{"compound": "BaGaInO4", "space_group": "I-4", "method": "r2SCANh", "calculated minimum vertical gap between the valence and conduction bands [eV]": 3.70, "bandgap calculated with spin–orbit coupling (SOC) [eV]": 3.70, "crystal density [g/cc]": 5.30, "energy above the convex hull of competing phases [meV atom⁻¹]": 165}
{"compound": "ScIrS3", "space_group": "P-1", "method": "r2SCAN+rVV10", "calculated minimum vertical gap between the valence and conduction bands [eV]": 0.68}
{"compound": "As2Be2Mn2Te10Zn9", "space_group": "P3m1", "method": "HSE06", "calculated minimum vertical gap between the valence and conduction bands [eV]": 0.43}
{"compound": "NaO4SiYb", "space_group": "Pnma", "method": "HSE06", "calculated minimum vertical gap between the valence and conduction bands [eV]": 4.88}
{"compound": "zincblende BP", "space_group": "F-43m", "method": "r2SCANh", "calculated minimum vertical gap between the valence and conduction bands [eV]": 4.19, "crystal density [g/cc]": 2.99, "energy above the convex hull of competing phases [meV atom⁻¹]": -304, "lab value": "density 2.9 g/cm³ (sphalerite, low-temperature form); BP (F-43m): smallest direct gap 4.25 eV (film, photo- and electroreflectance)"}
{"compound": "Na4O12OsSn2V", "space_group": "P-1", "method": "HSE06", "calculated minimum vertical gap between the valence and conduction bands [eV]": 1.25}
{"compound": "Li2C2O4·8H2O", "space_group": "P-1", "method": "r2SCAN", "calculated minimum vertical gap between the valence and conduction bands [eV]": 4.04}
{"compound": "AuO3P", "space_group": "Pnna", "method": "HSE06", "calculated minimum vertical gap between the valence and conduction bands [eV]": 3.01, "bandgap calculated with spin–orbit coupling (SOC) [eV]": 2.89}